| Compound | Symmetry | System | Functional | Remark | Result | lab value |
|---|---|---|---|---|---|---|
| fluorite-type BaF<sub>2</sub> | - | +3% [110] uniaxial strain, lateral dimensions fixed | MS2 | doubtful | hole effective mass (harmonic mean over directions) 4.216 m0 | - |
| Na2 Te1 | Fm-3m | at 6 gigapascals | PBE | - | conduction-band effective mass 0.22 m0 | - |
| Hg1 S3 Zn2 | I-4m2 | - | revPBE | - | conduction-band effective mass 0.13 m0 | - |
| TaMo3 | P4/mmm | - | EAM (force field) | - | volume 16.1 A^3/atom | - |
| K1 O2 Y1 | R-3m | - | BLYP | - | volume 16.9 A^3/atom | - |
| cubic BAs | - | +2.4% (001) biaxial strain | PBEsol | - | Poisson's ratio ν<sub>H</sub> in the Hill approximation 0.127; aggregate compressional wave velocity V<sub>P</sub> 7.491 km s⁻¹; transverse acoustic velocity v<sub>T</sub> in polycrystalline form 4.896 km s⁻¹; elastic-constant Debye temperature T<sub>D</sub> 660.7 K | unstrained BAs (F-43m): Debye temperature 668 K (single crystal, calorimetric, low-temperature heat capacity); unstrained BAs (cubic, F-43m): Poisson's ratio 0.22 |
| Al1 B1 P2 | R3m | - | PBEsol | without LO-TO splitting | highest Γ-point phonon frequency 707 cm-1 | - |
| Au1 In2 | Fm-3m | +3% (111) biaxial strain | PBEsol | - | electronic density of states near the Fermi level (within about 0.2 eV) 0.355 states/eV per atom; avg. Fermi velocity v<sub>F</sub> 11.17 10⁵ m/s; directionally averaged bare plasma frequency 7.159 eV; ab-plane unscreened plasma frequency 7.234 eV; Drude plasma energy ħω_p along the c axis 7.005 eV; ⟨ρλ⟩ (orientational average) 11.83 10⁻¹⁶ Ω m² | - |
| hexagonal GaN | - | at 12 gigapascals | PBEsol | - | single-crystal elastic constant C33 443.4 GPa; single-crystal elastic constant C44 90.30 GPa; Poisson's ratio ν<sub>H</sub> in the Hill approximation 0.306; aggregate compressional wave velocity V<sub>P</sub> 7.702 km s⁻¹; transverse acoustic velocity v<sub>T</sub> in polycrystalline form 4.071 km s⁻¹; elastic-constant Debye temperature T<sub>D</sub> 613.7 K | GaN (P63mc) at ambient pressure: Poisson's ratio 0.255 (isotropic average of measured elastic constants), longitudinal speed of sound 7.799 km/s (single crystal, average of measured single-crystal elastic constants), transverse speed of sound 4.44 km/s (from the single-crystal elastic constants), Debye temperature 600 K (298 K); GaN (wurtzite, P63mc) at ambient pressure: C33 398 GPa, C44 101 GPa |
| Al1 Sb1 | F-43m | +3% (001) biaxial strain | r2SCAN | - | volume 30.4 A^3/atom | unstrained Al1 Sb1 (F-43m): volume 28.86 Å³/atom (diffraction) |
| Cd3 Sn1 Te4 | P4/mmm | - | PET-OMAD-S (machine-learned potential) | - | G<sub>VRH</sub> 22.27 GPa; polycrystalline Young's modulus (Hill) 58.01 GPa; single-crystal elastic constant C11 75.95 GPa; single-crystal elastic constant C12 45.27 GPa; single-crystal elastic constant C13 24.04 GPa; single-crystal elastic constant C33 102.3 GPa | - |
| Mo2 Ru1 W1 | Fm-3m | - | LDA | - | electronic density of states near the Fermi level (within about 0.2 eV) 1.228 states/eV per atom; avg. Fermi velocity v<sub>F</sub> 3.757 10⁵ m/s | - |
| Si2 Sr1 | P6/mmm | - | PBEsol | - | bulk modulus K 56 GPa | Si2 Sr1 (Si2 Sr1 type, P4332): bulk modulus 50.3 GPa |
| cubic diamond (C) | - | at 12 gigapascals | PET-OMAD-S (machine-learned potential) | - | bulk modulus K 472 GPa | C (diamond, Fd-3m) at ambient pressure: bulk modulus 420 GPa (single crystal) |
| B1 ZrC | - | at 6 gigapascals | PET-OMAD-S (machine-learned potential) | doubtful: the result may have an error that comes from the set-up or the analysis; without LO-TO splitting | highest Γ-point phonon frequency 427 cm-1 | ZrC (Fm-3m) at ambient pressure: zone-centre TO phonon 13 THz (zone-centre optical mode, TO and LO not distinguished) |
| Hg1 Na2 O2 | I4/mmm | at 7.5 gigapascals | rev-vdW-DF2 | - | volume 13.7 A^3/atom | Hg1 Na2 O2 (I4/mmm) at ambient pressure: volume 15.49 Å³/atom (diffraction) |
| C2 Si1 Ti1 | P3m1 | - | PBEsol | doubtful | ε<sub>∞</sub> (isotropic average) 14.05; κ<sub>l</sub>,avg (300 K) 87.85 W/(m K); lattice thermal conductivity perpendicular to the c axis at 300 K 101.7 W/(m K); lattice thermal conductivity κ<sub>L</sub> along c at 300 K 60.13 W/(m K); Tr(κ<sub>L</sub>)/3 at 300 K with zero isotopic mass variance 93.98 W/(m K); direction-averaged n(0) 3.748 | - |
| Cr3Si-type Nb<sub>3</sub>Sb | - | - | PBEsol | - | G<sub>VRH</sub> 89.94 GPa; polycrystalline Young's modulus (Hill) 232.8 GPa; single-crystal elastic constant C11 338.3 GPa; single-crystal elastic constant C12 113.8 GPa; single-crystal elastic constant C44 77.52 GPa; Poisson's ratio ν<sub>H</sub> in the Hill approximation 0.294 | - |
| TiSi2C3 | I-4m2 | +1% biaxial strain in the (001) plane, other dimensions held | GLLB-SC | - | calculated minimum direct energy gap 1.779 eV | - |
| zinc-blende AlAs | F-43m | uniaxial [001] strain of +1.6% | revPBE | - | elastic strain energy 1.413 meV atom⁻¹; axial stress under uniaxial loading (tensile positive) 1.207 GPa | - |
| zinc-blende GaSb | F-43m | +3% uniaxial strain along [001] | r2SCAN+rVV10 | - | elastic strain energy 4.978 meV atom⁻¹; axial stress under uniaxial loading (tensile positive) 1.993 GPa | - |
| alpha-WC | - | uniaxial [0001] strain of +2.4% | PBEsol | - | ab-plane electron-phonon resistivity at 300 K 13.69 μΩ·cm; phonon-limited resistivity along the c axis at 300 K 8.724 μΩ·cm; electron-phonon coupling parameter 0.129; electron mean free path at 300 K 27.15 nm | unstrained WC (P-6m2): resistivity 19 μΩ cm; unstrained WC (WC type, P-6m2): resistivity 19.2 μΩ cm |
| ordered Ga<sub>0.5</sub>Al<sub>0.5</sub>P | P3m1 | - | PBEsol | - | volume 20.2 A^3/atom | - |
| Be1 O1 | Fm-3m | - | HSEsol | - | calculated VBM–CBM gap 10.22 eV | Be1 O1 (P63mc): band gap 10.6 eV |